Calculated properties

[LDA] B2 thallium chloride: mean atomic volume = 26 Å3/atom [experimental value: volume = 29.68 Å³/atom (diffraction)]
[GGA-PBE] rhombohedral MgLa2TiO6 in R-3, #148: mean atomic volume = 12 Å3/atom [experimental value: MgLa2TiO6 (P21/c): volume = 12.10 Å³/atom (diffraction)]